We ran PBE0 on B1 silver(I) bromide (r²SCAN-relaxed geometry) and found that its computed minimum direct band gap is 4.44 eV. Experiment gives AgBr (phase not stated) a smallest direct gap of 4.44 eV (4.2 K, exciton peak plus binding energy, optical absorption).
We ran B3LYP on Ag2Mo2O7 (P-1) (remark: it relaxed far from the starting structure) and found that its computed minimum direct band gap is 3.79 eV. As measured, it has a smallest direct gap of 2.71 eV (diffuse reflectance).
When hexagonal InGaO3 (P63/mmc) (on the r2SCAN structure) is calculated with HSE06 with spin-orbit coupling, the computed minimum direct band gap is 3.51 eV. In experiments on InGaO3 (β-Ga2O3 type, C2/m), the band gap is 3.3 eV (approximate).
We ran HSE06 hybrid DFT on orthorhombic thulium orthoferrite (remark: 4f levels left out) and found that its computed minimum direct band gap is 3.67 eV.
We ran QSGW on 1T-zirconium diselenide (using the r2SCAN-rVV10 relaxed structure) and found that its computed minimum direct band gap is 2.26 eV. When it is measured, the smallest direct gap is 1.61 eV.
We ran HISS on KCu4AsS4 (P21) (on the r2SCAN structure) and found that its computed minimum direct band gap is 2.65 eV.
When trigonal tellurium (P3_121) (using the r2SCAN-rVV10 relaxed structure) is calculated with DD-r2SCANH, the computed minimum direct band gap is 0.46 eV. When Te (P3121) is measured, the band gap is 0.33 eV (298 K).
We ran r2SCAN0 on zinc manganite (I4_1/amd) and found that its computed minimum direct band gap is 4.20 eV. Experiment gives it a band gap of 1.7 eV (spinel, p-type).
When alpha-magnesium bismuthide is calculated with r2SCAN+rVV10, the computed minimum direct band gap is 0.45 eV.
We ran HSE06 hybrid DFT on B1 potassium bromide (using the r2SCAN-rVV10 relaxed structure) and found that its computed minimum direct band gap is 5.68 eV. Experimentally, it has a band gap of 7.6 eV.
We ran CAM-B3LYP on lanthanum oxybromide (P4/nmm) (r²SCAN-relaxed geometry) and found that its computed minimum direct band gap is 8.38 eV. Experiment gives it a band gap of 5.35 eV (powder, diffuse reflectance).
We ran PBE0 on Ga4 Se7 Sn1 (Pc) and found that its computed minimum direct band gap is 3.29 eV. Experiment gives it a band gap of 2.55 eV (monoclinic, single crystal).
When thorium(IV) nitride (R-3m) is calculated with HSE06, corrected for spin-orbit coupling, the computed minimum direct band gap is 2.72 eV.
When spinel-type mercuric potassium cyanide is calculated with PBE0, the computed minimum direct band gap is 8.33 eV.
We ran HSE06 hybrid DFT on half-Heusler ZrNiSn (F-43m) (on the r2SCAN structure) and found that its computed minimum direct band gap is 1.23 eV. Experimentally, it has a smallest direct gap of 1.0 eV (half-Heusler, single crystal, optical reflectivity with Kramers-Kronig analysis).
We ran HSE06 hybrid DFT on TiBr2 (P-3m1) and found that its computed minimum direct band gap is 2.86 eV.
We ran r2SCAN+rVV10 on inverse spinel copper(II) ferrite (Imma) and found that its computed minimum direct band gap is 0.58 eV.
We ran HSEsol on wurtzite zinc sulphide and found that its computed minimum direct band gap is 3.37 eV. In the lab, it shows a band gap of 3.91 eV (2H, 2 K, gap at Gamma).
We ran B3LYP on cobalt(II) carbonate (R-3c) and found that its computed minimum direct band gap is 4.54 eV.
We ran QSGW on orpiment (As2S3) (P21/c) (on the r2SCAN+rVV10 structure) and found that its computed minimum direct band gap is 3.61 eV. Experiment gives As2S3 (phase not stated) a smallest direct gap of 2.9 eV (single crystal, 10 K, strong direct-transition edge, optical absorption).
When zircon-type yttrium arsenate (I4_1/amd) (r²SCAN-relaxed geometry) is calculated with B3LYP, the computed minimum direct band gap is 6.36 eV.
We ran HSEsol on cubic Y2O3 (Ia-3) and found that its computed minimum direct band gap is 5.68 eV. As measured, Y2O3 (Ia-3) has a band gap of 5.6 eV (approximate).
When holmium orthophosphate (I4_1/amd) is calculated with r2SCAN meta-GGA (remark: 4f levels left out), the computed minimum direct band gap is 6.90 eV.
When VMoO5 (P4/n) is calculated with r2SCAN+U+rVV10, the computed minimum direct band gap is 1.81 eV. Experimentally, it has a band gap of 1.6 eV (photoacoustic spectroscopy).